Simulation summary

[PET-OMat-S (machine-learned potential)] Hf2TaWC4 in I4/mmm: softest optical mode frequency at q = 0 (negative if unstable) = 98.19 cm-1
[WC] NiSn in P63/mmc, -1.5% uniaxial strain along [0001]: softest optical mode frequency at q = 0 (negative if unstable) = 145.2 cm-1
[MACE-MPA-0 (machine-learned potential)] ordered GaP₀.₅Sb₀.₅ in R3m, no. 160, (0001) in-plane biaxial strain of -1.2%: softest optical mode frequency at q = 0 (negative if unstable) = 37.58 cm-1
[HSE06 hybrid DFT] V₂Sn in I4/mmm, no. 139, (100) in-plane biaxial strain of -1%: softest optical mode frequency at q = 0 (negative if unstable) = 183.5 cm-1
[r2SCAN meta-GGA] MoPdNi4 in F-43m: softest optical mode frequency at q = 0 (negative if unstable) = 103.2 cm-1
[DFT (PBEsol)] strontium titanium oxide in R3̄, no. 148, ε_biax = +3% in the (101̄0) plane, all other strains zero: softest optical mode frequency at q = 0 (negative if unstable) = 117.5 cm-1, mean clamped-ion dielectric constant = 4.604, zero-frequency electronic refractive index (directional average) = 2.146; vs experiment: unstrained SrTiO3 (cubic perovskite, Pm-3m): electronic permittivity 5.1 (single crystal, ellipsometry); unstrained SrTiO3 (cubic, Pm-3m): refractive index 2.38 (at 656.3 nm)
[SG4] Cs2Pb2I2Cl3Br in Amm2, +5.4% shear strain between [100] and [001]: softest optical mode frequency at q = 0 (negative if unstable) = 11.11 cm-1
[rVV10] SnTeH₂ in R3̄m, no. 166: softest optical mode frequency at q = 0 (negative if unstable) = -391.7 cm-1
[PET-OMAD-S (machine-learned potential)] Ta₃TiW₄ in P4/mmm, no. 123: softest optical mode frequency at q = 0 (negative if unstable) = 46.21 cm-1
[DFT-LDA] TiSn2O6 in P-31m: softest optical mode frequency at q = 0 (negative if unstable) = 74.29 cm-1, mean clamped-ion dielectric constant = 5.748, zero-frequency electronic refractive index (directional average) = 2.398, optical birefringence (extraordinary minus ordinary) = -0.004
[PET-OMat-S (machine-learned potential)] PbZnSnS₃ in P3m1, no. 156 (remark: doubtful: it relaxed to a cell whose proportions differ from the given one's by over 8%): softest optical mode frequency at q = 0 (negative if unstable) = 20.91 cm-1
[DFT-LDA] AgBi₂AsS₂ in I4̄m2, no. 119, P = 1 GPa: softest optical mode frequency at q = 0 (negative if unstable) = 15.89 cm-1
[r2SCAN meta-GGA] Ga₃Al₂As₄Sb in R3m, no. 160: softest optical mode frequency at q = 0 (negative if unstable) = 40.98 cm-1
[DFT (PBEsol)] Pb4SSe3 in R-3m: softest optical mode frequency at q = 0 (negative if unstable) = 38.70 cm-1, mean phonon thermal conductivity κph at a temperature of 300 K = 1.506 W m-1 K-1, basal-plane (⊥ c) lattice thermal conductivity at T = 300 K = 1.436 W m-1 K-1, c-axis lattice thermal conductivity at 300 K = 1.645 W m-1 K-1, lattice thermal conductivity (κxx + κyy + κzz)/3 at 300 K with one isotope per element = 1.510 W m-1 K-1
[PET-OMAD-S (machine-learned potential)] PbLaAuSeTe₂ in Cmcm, no. 63: softest optical mode frequency at q = 0 (negative if unstable) = 22.57 cm-1
[PET-OMat-S (machine-learned potential)] La₂Cu₂GeAl in P6̄m2, no. 187: softest optical mode frequency at q = 0 (negative if unstable) = 41.23 cm-1
[DFT (PBEsol)] silicon disulfide in Pna2₁, no. 33, (001) in-plane biaxial strain of -0.75%: softest optical mode frequency at q = 0 (negative if unstable) = 88.62 cm-1
[DFT (PBEsol)] In₂GaPAs₂ in P3m1, no. 156: softest optical mode frequency at q = 0 (negative if unstable) = 43.99 cm-1, mean phonon thermal conductivity κph at a temperature of 300 K = 19.11 W m-1 K-1, basal-plane (⊥ c) lattice thermal conductivity at T = 300 K = 19.57 W m-1 K-1, c-axis lattice thermal conductivity at 300 K = 18.20 W m-1 K-1, lattice thermal conductivity (κxx + κyy + κzz)/3 at 300 K with one isotope per element = 19.22 W m-1 K-1
[PET-OMAD-S (machine-learned potential)] Ga4Al3As3Sb4 in R3m, on the lattice of Ga4Al3P3Sb4: softest optical mode frequency at q = 0 (negative if unstable) = 27.76 cm-1
[HSE06 hybrid DFT] TaRu₂Al in I4̄m2, no. 119: softest optical mode frequency at q = 0 (negative if unstable) = 136.3 cm-1
[CHGNet 0.3.0 (machine-learned potential)] Pt₂Te in P6₃/mmc, no. 194, under uniaxial strain of +4.5% in the [11̄00] direction: softest optical mode frequency at q = 0 (negative if unstable) = 58.50 cm-1
[DFT (PBEsol)] barium monoaluminate in Ama2, no. 40, (001) in-plane biaxial strain of +1%: softest optical mode frequency at q = 0 (negative if unstable) = 33.89 cm-1, mean clamped-ion dielectric constant = 3.084, zero-frequency electronic refractive index (directional average) = 1.756; vs experiment: unstrained BaAl2O4 (P63): refractive index 1.683 (at 589 nm)
[DFT (PBEsol)] CsVS2 in C2/c, -1% uniaxial strain along [010]: softest optical mode frequency at q = 0 (negative if unstable) = 45.37 cm-1
[DFT (PBEsol)] Y₂Ag₂Se₃S in Cm, no. 8, P = 2 GPa: softest optical mode frequency at q = 0 (negative if unstable) = 56.34 cm-1, mean clamped-ion dielectric constant = 8.747, zero-frequency electronic refractive index (directional average) = 2.958
[DFT (PBEsol)] Na₂NiBr₅ in I4mm, no. 107: softest optical mode frequency at q = 0 (negative if unstable) = -37.78 cm-1
[r2SCAN meta-GGA] TaAl₂W₃ in P4/mmm, no. 123: softest optical mode frequency at q = 0 (negative if unstable) = 100.5 cm-1
[r2SCAN meta-GGA] sodium manganese trichloride in R3̄, no. 148, (112̄0) in-plane biaxial strain of +1.5%: softest optical mode frequency at q = 0 (negative if unstable) = 86.51 cm-1
[DFT-LDA] CdSbP in C2, no. 5, +1.5% [100] uniaxial strain, lateral dimensions fixed: softest optical mode frequency at q = 0 (negative if unstable) = 46.94 cm-1
[DFT (PBEsol)] CsRbBi2S4 in C2: softest optical mode frequency at q = 0 (negative if unstable) = 33.60 cm-1, mean clamped-ion dielectric constant = 5.211, zero-frequency electronic refractive index (directional average) = 2.283
[HISS+SOC] ordered Zn₀.₇₅Cd₀.₂₅Te in Amm2, no. 38: softest optical mode frequency at q = 0 (negative if unstable) = 15.64 cm-1
[r2SCAN meta-GGA] RuPd₂NiGe₂ in P4̄m2, no. 115, under uniaxial strain of +1% in the [001] direction: softest optical mode frequency at q = 0 (negative if unstable) = 74.06 cm-1
[SOGGA11] GaIn₄P₂As₃ in Imm2, no. 44: softest optical mode frequency at q = 0 (negative if unstable) = 24.23 cm-1